Formula, Space group, System, Theory, Remark, Result, measured
C1 Mo1 N3 Ta1 Ti2, "P3m1, trigonal", on the lattice of TaMoW2CN3, DFT (r2SCAN), -, density of states at the Fermi level 0.301 states/eV per atom; spin polarisation near the Fermi level -30.04 %; largest spin moment on one atom 0.603 μB, -
ordered In0.5Ga0.5As0.5Sb0.5, "P3m1, trigonal", -, PET-OMat-S (machine-learned potential), -, lowest optical phonon at the zone centre (negative if imaginary) 35.63 cm⁻¹, -
zinc-blende Si0.5Ge0.5, -, -0.75% biaxial strain in the (001) plane, GLLB-SC, -, hole mass (harmonic mean over directions) 0.156 m_e, -
Mg6 O12 S1 W1, "R-3, rhombohedral", -, DFT-PBEsol, -, formation energy -2.37 eV per atom, -
ordered Cd0.5Zn0.5SnO3, "R3, rhombohedral", R3 order with 23% unlike pairs, PBEsol0, -, theoretical band gap 2.05 eV, -
In1 Na3, "I4/mmm, tetragonal", at 6 GPa, DFT-PBEsol, -, lattice constant a 4.457 Å; lattice constant c 9.083 Å; density 3.383 g/cm³; mean distance to the nearest neighbour 3.151 Å; shortest distance from Na to its first shell of neighbours 3.151 Å; longest distance from Na to its first shell of neighbours 3.181 Å, -
Hf1 O8 Ti2 V1, "Cmm2, orthorhombic", -, DFT-PBEsol, -, lattice constant a 6.527 Å; lattice constant b 6.593 Å; lattice constant c 6.011 Å; density 5.818 g/cm³; mean distance to the nearest neighbour 1.947 Å; shortest distance from Hf to its first shell of neighbours 2.059 Å, -
Nb6 Pd1 Pt1, "P4/mmm, tetragonal", -0.5% biaxial strain in the (110) plane, DFT-PBE, -, strain normal to the (110) plane 0.534 %, -
S1 Se1 Sn1, -, 2D sheet, DFT (r2SCAN), -, lowest optical phonon at the zone centre (negative if imaginary) 136.9 cm⁻¹, -
defect chalcopyrite HgAl2Se4, -, -, DFT-PBEsol, -, lattice constant a 5.736 Å; lattice constant c 10.78 Å; density 5.340 g/cm³; mean distance to the nearest neighbour 2.444 Å; shortest distance from Se to its first shell of neighbours 2.407 Å; longest distance from Se to its first shell of neighbours 2.658 Å, "a = 5.708, c = 10.74 Å (defect chalcopyrite, 298 K); HgAl2Se4 (spinel, Fd-3m): density = 6.06 g/cm³ (metastable high-pressure phase, X-ray density)"
Ta2Nb2CN3, Cm, -, PET-MAD-S 1.6 (machine-learned potential), without LO-TO splitting, highest zone-center phonon frequency 767 cm⁻¹, -
Ag1 Na1 O1, "P4_2/mmc, tetragonal", -, SevenNet-l3i5 (machine-learned potential), -, volume 15.6 Å³ per atom, Ag1 Na1 O1 (I-4m2): volume = 17.37 Å³/atom (diffraction)
Mn2 Mo4 O17 Tl1, "P-3m1, trigonal", -, DFT (r2SCAN), -, largest spin moment on one atom 2.590 μB, -
Cl1 O4 P1 Y4, "P2/m, monoclinic", -, DFT-PBE, -, density 4.735 g/cm³; mean distance to the nearest neighbour 2.370 Å; lattice constant a 6.614 Å; lattice constant b 3.833 Å; lattice constant c 6.724 Å; β of the conventional cell 90.74 °, -
Ag2 Ce1 Mg4 Pt1, "R-3m, rhombohedral", -, PET-OMat-S (machine-learned potential), -, shear modulus (Hill average) 15.33 GPa; Young's modulus (Hill average) 43.58 GPa; elastic constant C11 129.3 GPa; elastic constant C12 94.60 GPa; elastic constant C13 74.01 GPa; elastic constant C33 103.7 GPa, -
L12 La3In, Pm-3m, "+2% biaxial strain in the (110) plane, other dimensions held", MACE-MPA-0 (machine-learned potential), without LO-TO splitting, highest zone-center phonon frequency 85 cm⁻¹, -
Ag2 Ni1 Sn1, "Pm, monoclinic", -, MACE-MPA-0 (machine-learned potential), -, lowest optical phonon at the zone centre (negative if imaginary) 43.11 cm⁻¹, -
Al1 As1 In1 N1, "Pmm2, orthorhombic", +0.75% biaxial strain in the (001) plane, DFT-PBE, -, "mean Fermi velocity 7.387 10⁵ m/s; energy relative to the unstrained cell 0.716 meV/atom; mean in-plane stress, positive in tension 0.916 GPa", -
Fe1 Mn1 Pd2, "I-4m2, tetragonal", -, DFT-PBEsol, -, net magnetic moment 0.15 μB per atom, -
ordered InGa0.5Al0.5S3, "P-6m2, hexagonal", -, HSE06@PBE, -, theoretical band gap 1.30 eV, -
Cu2 Mg1 Mn3 O8, "R-3m, rhombohedral", -, DFT-PBE, -, net magnetic moment 0.64 μB per atom, "CuMg0.5Mn1.5O4 (alloy, spinel, Fd-3m): saturation moment per atom = 0.489 μB (4.2 K, treated at 900 C in O2, cooled very slowly)"
Al1 Eu1 Ge2 Pt1, "Imm2, orthorhombic", -, DFT-PBEsol, -, volume 19.4 Å³ per atom, -
Ni1 Ru3, "Cmc2_1, orthorhombic", -1% uniaxial strain along [001], PET-OMat-S (machine-learned potential), -, "energy relative to the unstrained cell 1.496 meV/atom; uniaxial stress, positive in tension -3.648 GPa", -
MnFeP2Se6, -, sheet, DFT (r2SCAN), -, net magnetic moment 0.90 μB per atom, -